Crystal, Space group, Case, Method, Remark, Result, observed
Al₂GaN₃, Cm, "+1.5% biaxial strain in the (010) plane, other dimensions held", HSE06@PBE, -, theoretical smallest direct gap 4.455 eV, "Al2GaN3 (alloy, P63mc): band gap = 4.87 eV (film, optical transmittance and reflectance)"
hexagonal tungsten disilicide, P6₂22, -3% biaxial strain in the (0001) plane, DFT (r2SCAN), -, volume 12.8 Å³/atom, unstrained WSi2 (I4/mmm): volume = 13.48 Å³/atom (diffraction)
BGa₃N₈Y₄, Pm, -, DFT (PBE), doubtful, hole mass (harmonic mean over directions) 1.986 m_e, -
thallium calcium chloride (TlCaCl₃), Pm3̄m, on the lattice of CsCaCl3, DFT (LDA), without LO-TO splitting, highest zone-center phonon frequency 306 cm-1, -
NbP₂V, Imm2, -, DFT (PBEsol), -, theoretical band gap 0.00 eV, -
MgO₂Zn, P3m1, "-1.5% uniaxial strain along [1-100], other dimensions held", DFT (PBE), -, lowest optical phonon at the zone centre (negative if imaginary) 127.5 cm⁻¹; mean electronic relative permittivity 3.743, -
Cd₅Te₆Zn, C2/m, -, revTPSS, doubtful: it includes the strain energy of another functional's geometry, formation energy -0.23 eV/atom, -
BaSrZr2O6, Amm2, -1.5% uniaxial strain along [010], MACE-MPA-0 (machine-learned potential), -, volume 15.0 Å³/atom, -
BiSe₄V, P6̄m2, -, r2SCAN+rVV10, -, net magnetic moment 0.17 μB/atom, -
Ag₃Ni₃Sn₂, R3m, -, MACE-MPA-0 (machine-learned potential), -, volume 16.1 Å³/atom, -
C₂N₃Ti₅, R3̄m, -, DFT (PBEsol), -, density of states within about 0.2 eV of the Fermi level 0.315 states/eV per atom, -
La₂NbO₈Ta, P2, +0.5% uniaxial strain along [001], PBE0, -, theoretical smallest direct gap 6.042 eV, -
full-Heusler Ru₂SnTi, -, -, DFT (PBEsol), -, Poisson's ratio (Hill average) 0.282; longitudinal speed of sound in a polycrystal 6.149 km/s; transverse speed of sound in a polycrystal 3.387 km/s; elastic Debye temperature 455.1 K, -
O₅Pb₃Zr, I4/mcm, -, RPBE+U, -, mean electron effective mass 0.83 m_e, -
HfO₈Si₂Sn, P3, -, RPBE, doubtful: it includes the strain energy of another functional's geometry, formation energy -2.30 eV/atom, -
Te₈Ti₃W, Imm2, on the lattice of WMo3Te8, rev-vdW-DF2, -, density of states within about 0.4 eV of the Fermi level 0.806 states/eV per atom, -